[vdW-DF3-opt2] WBi₂O₆ (Pca2₁, #29): volume = 14 Å³/atom [observed: volume 13.53 Å³/atom (296 K, diffraction)]
[DFT-PBE] Sr-åkermanite (MgSr₂Si₂O₇): volume = 14 Å³/atom [observed: volume 13.81 Å³/atom (293 K, diffraction)]
[r²SCANh] 211 MAX phase AlTa₂C: isotropic shear modulus = 127 GPa, isotropic Young's modulus = 317 GPa, isotropic Poisson's ratio = 0.247, elastic constant C11 = 352 GPa, elastic constant C12 = 142 GPa, elastic constant C13 = 134 GPa [observed: shear modulus 121 GPa (211 MAX phase), Young's modulus 292 GPa (211 MAX phase), Poisson's ratio 0.2 (211 MAX phase)]
[DFT-HSE06] NaB15 (Imma), on the r2SCAN structure: calculated least direct gap = 0.46 eV
[PBEsol, Reuss's bound at 300 K, on the crystal relaxed again in that] spinel Sn3N4 (Fd-3m): bulk modulus = 171 GPa [observed: bulk modulus 149 GPa (γ, spinel, equation of state)]
[PBE0] RbSb (P2₁2₁2₁, #19): calculated least direct gap = 1.73 eV [observed: band gap 0.88 eV]
[B3LYP] hcp Ho (P63/mmc) (remark: perhaps far from converged in the k-mesh): isotropic shear modulus = 27.4 GPa, isotropic Young's modulus = 67.4 GPa, isotropic Poisson's ratio = 0.231, elastic constant C11 = 85.3 GPa, elastic constant C12 = 27.1 GPa, elastic constant C13 = 21.1 GPa [observed: shear modulus 26.3 GPa (hcp, 300 K), Young's modulus 64.8 GPa (CRC handbook value), Poisson's ratio 0.231 (298 K), C11 76.12 GPa (α, hcp, single crystal, 300 K, adiabatic), C12 26.1 GPa (hcp, 300 K), C13 20.72 GPa (α, hcp, single crystal, 300 K, adiabatic)]
[r²SCANh] B2 PtSc: volume = 18 Å³/atom [observed: volume 17.45 Å³/atom (diffraction)]